{"formula": "Zn2SSe", "sg": "I-42d", "xc": "GGA-PBEsol", "mean high-frequency relative permittivity": 6.741, "long-wavelength index of refraction (isotropic average)": 2.596, "birefringence (n_e − n_o)": 0.004}
{"formula": "intermetallic FeCo3Mn4", "sg": "Im-3m", "xc": "DFT-LDA", "DOS within ~0.2 eV of E_F [states/eV per atom]": 1.185, "spin polarisation near the Fermi level [%]": 79.66, "maximum local spin moment [Bohr magnetons]": 2.466}
{"formula": "AgNCS", "sg": "P2_1/m", "xc": "rVV10", "calculated band gap [eV]": 1.9, "experiment": "AgNCS (C2/c): band gap 3.4 eV (powder, nanostructure, diffuse reflectance)"}
{"formula": "ordered CdSe0.25Te0.75", "sg": "P4/mmm", "xc": "r²SCAN", "mean atomic volume [Å^3/atom]": 27}
{"formula": "Ta2Ti3CN4", "sg": "P3m1", "xc": "MACE-MPA-0 (machine-learned potential)", "C44 [GPa]": 22.04, "Poisson's ratio (Voigt–Reuss–Hill average)": 0.370, "aggregate compressional wave velocity V_P [km/s]": 6.862, "shear sound speed (polycrystalline) [km/s]": 3.112, "Debye temperature from elastic constants [K]": 477.7}
{"formula": "intermetallic Ta4Nb4MnFe", "sg": "Cmmm", "xc": "AM05", "remark": "doubtful: it includes the strain energy of another functional's geometry", "E_f [eV/atom]": -0.1}
{"formula": "hcp In", "sg": "P63/mmc", "xc": "SevenNet-l3i5 (machine-learned potential)", "remark": "doubtful: it relaxed to a cell whose proportions differ from the given one's by over 8%", "mean atomic volume [Å^3/atom]": 28, "experiment": "In (I4/mmm): volume 25.49 Å³/atom (diffraction)"}
{"formula": "Ga5BAs6", "sg": "Pmm2", "xc": "GGA-PBEsol", "remark": "without LO-TO splitting", "highest-frequency Γ mode without LO–TO splitting [cm-1]": 581}
{"formula": "MgBi2O6", "sg": "P-31m", "xc": "GGA-PBEsol", "mean atomic volume [Å^3/atom]": 13}
{"formula": "intermetallic Pd5Hg", "sg": "Cmmm", "xc": "GGA-PBEsol", "E_f [eV/atom]": -0.1}
{"formula": "NiGe2 (nickel digermanide)", "sg": "Fm-3m", "xc": "DFT-LDA", "lowest Γ-point phonon frequency excluding acoustic modes (imaginary reported as negative) [cm-1]": 185.2}
{"formula": "PdAgC4N4", "sg": "Cmcm", "xc": "HSE06+D3(BJ)", "calculated band gap [eV]": 0.0}
{"formula": "potassium thallium vanadium selenide K2TlVSe4", "sg": "I-42m", "xc": "GGA-PBEsol", "C11 [GPa]": 37.48, "C12 [GPa]": 7.89, "C13 [GPa]": 7.76, "C33 [GPa]": 59.03, "C44 [GPa]": 0.17}
{"formula": "SrZn2Si2N", "sg": "Fmmm", "xc": "PET-OMat-S (machine-learned potential)", "maximum zone-centre phonon frequency ω_max of the modelled cell [cm-1]": 1013}
{"formula": "Mg2V2O7", "sg": "P-1", "case": "-2% biaxial strain in the (010) plane", "xc": "r²SCAN", "lattice parameter a [Å]": 4.832, "b-axis lattice constant [Å]": 5.471, "c [Å]": 10.38, "ρ [g/cm^3]": 3.369, "mean nearest-neighbour (NN) spacing [Å]": 1.751, "shortest O nearest-neighbour distance [Å]": 1.628, "experiment": "Mg2V2O7 (P-1): a = 4.928, b = 5.416, c = 10.67 Å (powder X-ray diffraction, on the paper's own axes); unstrained Mg2V2O7 (triclinic, P-1): density 3.26 g/cm³ (from X-ray cell)"}
{"formula": "Mg3N2 (magnesium nitride)", "sg": "R-3c", "case": "[0001] axis strained uniaxially by +1%", "xc": "r²SCAN", "strain averaged over the two transverse directions [%]": -0.178}
{"formula": "copper gallium aluminum selenide Cu2GaAlSe4", "sg": "I-42m", "xc": "r²SCAN", "mean atomic volume [Å^3/atom]": 22}
{"formula": "actinium zinc vanadium nitride AcZn2VN4", "sg": "I-42m", "xc": "r²SCAN", "low-frequency dielectric constant": 21}
{"formula": "intermetallic Ba2Au", "sg": "Cmce", "xc": "DFT-LDA", "DOS within ~0.2 eV of E_F [states/eV per atom]": 0.846}
{"formula": "niobium vanadium gallium carbide Nb3VGa2C2", "sg": "P3m1", "xc": "MS-B86bl", "remark": "doubtful: it includes the strain energy of another functional's geometry", "E_f [eV/atom]": -0.6}
{"formula": "intermetallic MgYPdAu", "sg": "F-43m", "xc": "sX-LDA", "DOS within ~0.2 eV of E_F [states/eV per atom]": 0.568, "average Fermi velocity [10⁵ m/s]": 6.907}
{"formula": "BiTeBr", "sg": "P21/m", "xc": "MACE-MPA-0+D3(BJ) (machine-learned potential)", "maximum zone-centre phonon frequency ω_max of the modelled cell [cm-1]": 161.3}
{"formula": "InGaAlPAs2", "sg": "Cm", "xc": "GGA-PBEsol", "mean atomic volume [Å^3/atom]": 24}
{"formula": "AgBC4N4 (silver tetracyanoborate)", "sg": "P-43m", "case": "[111] axis strained uniaxially by +1.5%", "xc": "r²SCAN", "lowest Γ-point phonon frequency excluding acoustic modes (imaginary reported as negative) [cm-1]": 38.39, "mean high-frequency relative permittivity": 2.433, "long-wavelength index of refraction (isotropic average)": 1.560, "birefringence (n_e − n_o)": 0.013}